crystal & space group & case & method & remark & result & experiment \\
\hline
Ni3Sn-type LaAl$_{3}$ & P6$_{3}$/mmc, No. 194 & - & MS2 & - & enthalpy of formation -0.5 eV/atom & formation enthalpy = -176 kJ/mol (powder, direct calorimetry) \\
NiPS3 & C2/m & - & vdW-DF-cx & - & m$_{spin}$(Ni) 1.05 Bohr magnetons & ordered moment = 1.05 μB (monoclinic layered honeycomb, for Ni, quoted from earlier experiment) \\
Co$_{2}$FeSi & Fm$\bar{3}$m, No. 225 & - & r2SCAN+D4 & - & m$_{spin}$(Co) 1.53 Bohr magnetons; m$_{spin}$(Fe) 3.09 Bohr magnetons & ordered moment = 1.2 μB (L2_1 full Heusler, for Co, 300 K, XMCD at L2), ordered moment = 2.6 μB (L2_1 full Heusler, for Fe, 300 K, XMCD at L2) \\
chalcopyrite LiGaTe2 & I-42d & on the r2SCAN+rVV10 structure & mBJ & - & computed min. direct gap 2.58 eV & band gap = 2.31 eV (chalcopyrite) \\
ZnCo2O4 & Fd-3m & - & revPBE & - & volume per atom 10 Å³/atom & - \\
BaFe2Se3 & Pnma & - & hybrid DFT (HSE06) & - & m$_{spin}$(Fe) 3.42 Bohr magnetons & ordered moment = 2.8 μB (orthorhombic Pnma, powder, for Fe, neutron scattering) \\
YAG (Y$_{3}$Al$_{5}$O$_{12}$) & Ia$\bar{3}$d, No. 230 & - & revPBE & - & enthalpy of formation -3.1 eV/atom & formation enthalpy = -7177 kJ/mol (298 K, calorimetry) \\
Li2SO4·H2O & P21 & - & r2SCAN+D4 & - & enthalpy of formation -1.8 eV/atom & formation enthalpy = -411.57 kcal/mol for Li2SO4(H2O), or -1.7847 eV/atom (298 K) \\
K3Ta2AsS11 & Cc & - & revPBE & it relaxed far from the starting structure & volume per atom 31 Å³/atom & volume = 24.22 Å³/atom (100 K, diffraction) \\
SrZrO3 & Pnma & - & vdW-DF3-opt2 & - & lattice constant a 5.837 Å; unit-cell edge length b 8.200 Å; lattice parameter c 5.785 Å & a = 5.796, b = 5.817, c = 8.205 Å (orthorhombic perovskite, 295 K, Pbnm setting, powder XRD, on the paper's own axes) \\
Cs2CuCl4 & Pnma & - & r2SCAN+D4 & - & m$_{spin}$(Cu) 0.58 Bohr magnetons & - \\
Sr2YTaO6 & P21/c & - & PBE+D3 & - & enthalpy of formation -3.3 eV/atom & - \\
Zn2In2S5 & R3m & - & optB86b-vdW & - & lattice constant a 3.882 Å; lattice parameter c 45.773 Å & a = 3.85, c = 46.27 Å (IIIa, 300 K) \\
Fe2P-type Pt$_{2}$Ge & P$\bar{6}$2m, No. 189 & - & r2SCAN+D4 & - & lattice constant a 6.707 Å; lattice parameter c 3.543 Å & a = 6.67, c = 3.52 Å (C22) \\
rutile-type ZnF$_{2}$ & - & - & DFT (PBE) & without LO-TO splitting & maximum zone-center phonon frequency (no LO-TO splitting) 480 cm⁻¹ & highest zone-centre phonon = 522 cm⁻¹ (polarized Raman scattering at room temperature) \\
NbSe$_{3}$ & P2$_{1}$/m, No. 11 & - & HSE06+D3 & - & compression modulus 60 GPa & - \\
Dy$_{4}$GaSbS$_{9}$ & Aea2, No. 41 & - & rVV10 & - & enthalpy of formation -1.6 eV/atom & - \\
trirutile CoSb$_{2}$O$_{6}$ & - & - & B3LYP & - & computed VBM–CBM gap 1.9 eV & optical gap = 1.82 eV (powder, UV-visible spectroscopy) \\
chalcopyrite ZnSiP$_{2}$ & - & - & r2SCAN0 & - & computed min. direct gap 2.78 eV & smallest direct gap = 2.96 eV (chalcopyrite, 298 K, at Gamma) \\
antifluorite Na2S & Fm-3m & - & r2SCANh & - & isotropic shear modulus 19.8 GPa; Young's modulus of a randomly oriented polycrystal 48.9 GPa; Poisson's ratio (polycrystalline average) 0.234; elastic modulus C$_{11}$ 58.1 GPa; elastic modulus C$_{12}$ 17.0 GPa; elastic modulus C$_{13}$ 17.0 GPa & C11 = 81.4 GPa (antifluorite), C12 = 33.4 GPa (antifluorite) \\
B2 TmZn & - & - & B3LYP & - & volume per atom 22 Å³/atom & volume = 21.70 Å³/atom (diffraction) \\
AlSb & - & - & BEEF-vdW & - & volume per atom 31 Å³/atom & volume = 28.86 Å³/atom (diffraction) \\
C14 TiCr$_{2}$ & - & - & r2SCAN+rVV10 & - & magnetization M 0.0 μ_B/atom & - \\
1T-TiSe2 & P-3m1 & - & rVV10 & - & lattice constant a 3.586 Å; lattice parameter c 6.075 Å & a = 3.54, c = 6.01 Å (1T) \\
Ge & - & - & DFT (r2SCAN) & - & lattice constant a 5.676 Å & a = 5.658 Å (diamond, table headed low temperature) \\
rhombohedral B$_{4}$C & - & - & r2SCAN+rVV10 & - & isotropic shear modulus 188 GPa; Young's modulus of a randomly oriented polycrystal 445 GPa; Poisson's ratio (polycrystalline average) 0.186; elastic modulus C$_{11}$ 524 GPa; elastic modulus C$_{12}$ 116 GPa; elastic modulus C$_{13}$ 73.7 GPa & shear modulus = 186.5 GPa (rhombohedral, 298 K), Young's modulus = 445 GPa, Poisson's ratio = 0.207 (B4C type) \\
cubic BaF$_{2}$ & Fm$\bar{3}$m, No. 225 & - & RPBE & - & enthalpy of formation -3.8 eV/atom & formation enthalpy = -1207.1 kJ/mol, or -4.1703 eV/atom (298 K) \\
inverse spinel CuFe$_{2}$O$_{4}$ & Imma, No. 74 & - & r2SCAN+U & - & lattice constant a 5.825 Å; unit-cell edge length b 5.767 Å; lattice parameter c 8.846 Å & - \\
orthorhombic LaInO3 & Pnma & - & DFT (PBE) & - & computed VBM–CBM gap 2.7 eV & - \\
marcasite-type RuAs2 & Pnnm & - & rVV10 & - & computed VBM–CBM gap 0.4 eV & band gap = 0.69 eV (powder, temperature-dependent resistivity) \\
K3Ta2AsSe11 & Cc & - & revPBE & - & enthalpy of formation -0.7 eV/atom & - \\
YbAgGe & P$\bar{6}$2m, No. 189 & - & DFT (PBEsol) & - & isotropic shear modulus 37.7 GPa; Young's modulus of a randomly oriented polycrystal 97.7 GPa; Poisson's ratio (polycrystalline average) 0.297; elastic modulus C$_{11}$ 120 GPa; elastic modulus C$_{12}$ 50.3 GPa; elastic modulus C$_{13}$ 68.0 GPa & C11 = 61.8 GPa (ZrNiAl type, single crystal, 4.2 K, ultrasonic phase comparison) \\